Calculated properties

Q: What does MACE-MPA-0 (machine-learned potential) give for nickel trialuminide (space group I4/mmm, no. 139)?
A: The lowest optical-branch frequency at the BZ center (negative for an imaginary mode) is 132.3 cm^-1.

As measured, LaTaO4 (P21/c) has a highest zone-centre phonon of 832 cm⁻¹ (polycrystal, 97.5% dense, infrared reflectivity fit).
Task: estimate the DFT-PBEsol result for lanthanum orthotantalate (space group C2/c, no. 15) (remark: without LO-TO splitting).
Answer: ω_max(Γ) 784 cm^-1

Task: estimate the EAM (force field) result for Fe2CoNi (space group P-6m2).
Answer: mean atomic volume 11.3 Å^3/atom

Q: What does DFT-PBEsol give for LiMn3Fe2O8 (space group R3m) (at 6 GPa)?
A: The mean atomic volume is 9.2 Å^3/atom.